Computed values

At the AM05 level, TiTa5Ru6 (P2/m) (remark: doubtful: it includes the strain energy of another functional's geometry) shows a formation energy of -0.40 eV/atom. At the LDA level, RuHfBa₂O₆ (No. 123) (+1.6% biaxial strain parallel to (001), zero out-of-plane strain) (remark: not the ground state) shows a magnetic moment per atom of 0.00 μ_B/atom. According to rVV10, Ge₂VSbSe₅ (No. 156) has a magnetic moment per atom of 0.22 μ_B/atom. According to GGA-PBEsol, InYBa₂Se₅ (No. 36) (+1% biaxial strain parallel to (001), zero out-of-plane strain) has a calculated bandgap energy of 1.04 eV. Experiment gives unstrained InYBa2Se5 (Cmc21) a band gap of 2.31 eV (powder, diffuse reflectance). According to MACE-MPA-0 (machine-learned potential), NiPd₂IrSi₄ (No. 6) has a wavenumber of the lowest-lying optical phonon at the Brillouin zone centre (negative if imaginary) of 83.05 cm⁻¹. At the PET-OMat-S (machine-learned potential) level, ZnHgCdS₃ (No. 156) shows an elastic stiffness constant C44 of 18.03 GPa, an isotropic Poisson ratio (VRH) of 0.336, a polycrystalline longitudinal sound velocity of 3.905 km/s, an aggregate shear-wave velocity VS of 1.942 km/s and a θD from the mean sound velocity of 223.9 K. According to PBE+D3(BJ), MoNbS₄ (No. 187) (-0.5% [11̄00] uniaxial strain) has an electronic DOS in a window of about ±0.2 eV centered on the Fermi energy of 0.427 states/eV per atom. At the SCAN level, zinc-blende cadmium oxide (+2% biaxial strain parallel to (110), zero out-of-plane strain) shows a calculated bandgap energy of 0.00 eV. In the lab, unstrained CdO (rocksalt, Fm-3m) shows a band gap of 0.84 eV (300 K, indirect). At the PET-OMAD-S (machine-learned potential) level, CoIrSi₄ (No. 166) (2 GPa) shows an atomic volume of 13.7 Å³ per atom. At the r²SCAN level, Al₄ScYN₆ (No. 8) (under biaxial strain of +0.75% in the (001) plane) shows a lattice parameter a of 15.79 Å, a lattice parameter b of 3.036 Å, a cell length c of 5.344 Å, a density of 4.478 g/cm3, an average distance from each atom to its closest neighbor of 2.067 Å and a minimum first-shell distance around Sc of 2.151 Å. According to LDA, palladium monosilicide (No. 225) has an electronic DOS in a window of about ±0.2 eV centered on the Fermi energy of 0.512 states/eV per atom, a ⟨vF⟩ of 9.637 10⁵ m/s and an energy relative to the P213 phase of 298.0 meV atom⁻¹. According to SevenNet-l3i5 (machine-learned potential), Ag₃Pd₃Fe₂ (No. 99) has a wavenumber of the lowest-lying optical phonon at the Brillouin zone centre (negative if imaginary) of 58.96 cm⁻¹. According to GGA-PBEsol, SnZrPb₂O₆ (No. 99) has an atomic volume of 14.1 Å³ per atom. At the PET-OMat-S (machine-learned potential) level, 2H-silver nickelate (No. 194) shows an atomic volume of 12.0 Å³ per atom. Experimentally, AgNiO2 (R-3m) has a volume of 11.45 Å³/atom (diffraction). According to GGA-PBEsol, ordered InP₀.₅As₀.₅ (No. 6) (remark: without LO-TO splitting) has a maximum zone-center phonon frequency (no LO-TO splitting) of 317 cm⁻¹. According to PET-MAD-S 1.6 (machine-learned potential), BaB₂ZrO₆ (No. 148) (under biaxial strain of +1% in the (0001) plane) has an E_strained − E_unstrained of 1.672 meV atom⁻¹ and a mean in-plane stress (negative in compression) of 2.046 GPa.